- AuCuSn2 (P-6m2), neutral gold antisite on the tin site (Au_Sn) (next to 3 Au and 3 Cu), supercell size: 32 atoms, reference: pure elements: PBE (remark: doubtful: it includes the strain energy of another functional's geometry) energy of formation 0.44 eV
- (110) Ti2ZrCN2 surface (I4mm), 6.6 Å thin film: PBEsol electronic density of states near the Fermi level (within about 0.2 eV) 0.287 states/eV per atom
- K2PtCl6-type rubidium hexachlorotitanate: PBEsol V/N 26.7 Å³/atom [measured: volume 27.13 Å³/atom (diffraction)]
- (10-10) 6H-zinc sulfide surface, 11.1 Å thin film: r2SCAN theoretical minimum vertical band gap 1.455 eV [measured: bulk ZnS (6H, P63mc): band gap 3.84 eV]
- ThTl3 (Pm-3m): optB86b-vdW (remark: doubtful) electronic density of states near the Fermi level (within about 0.2 eV) 0.739 states/eV per atom, average band velocity magnitude at E_F 5.159 10⁵ m/s
- K2GeF6 (potassium hexafluorogermanate) (P-3), neutral interstitial fluorine (F_i), 27-atom supercell: HSE03 theoretical largest gap near E_F 4.224 eV, theoretical energy gap between occupied and unoccupied states 3.988 eV, net spin magnetization integrated over the cell 1 Bohr magnetons, largest on-site spin moment 0.685 Bohr magnetons
- TiB (Pnma), (001) surface, 4.5 Å film: PBE E_vac − E_F 3.43 eV
- AlGa3NAs3 (Cm): PBE V/N 19.9 Å³/atom
- (110) IrCoAl2 surface (Fm-3m), 4.1 Å thin film: LDA electronic density of states near the Fermi level (within about 0.2 eV) 1.116 states/eV per atom
- RuCuAl4 (I422), (100) surface, 6.0 Å film: PET-OMat-S (machine-learned potential) γ_surf 1.56 J/m2
- Pd3Sb4 (C2/m): SevenNet-0 (machine-learned potential) V/N 22.0 Å³/atom
- SrTaNO2 (Pmc21): PBEsol V/N 13.1 Å³/atom
- ordered Ga0.5Al0.5N (Pmn21), tin-for-gallium substitution (Sn_Ga), 1 of 8 replaced: LDA (remark: doubtful: it includes the strain energy of another functional's geometry) substitutional energy 3.59 eV
- VMn (Pm-3m): PBE heat of formation -0.30 eV per atom
- Na3Ag2Cl5 (C2/m): SevenNet-l3i5+D3(BJ) (machine-learned potential) (remark: without LO-TO splitting) highest phonon wavenumber at q = 0 (without LO–TO splitting) 199 cm-1
- SnSiS2Se2 (C2): PBE0@PBE theoretical band gap 3.27 eV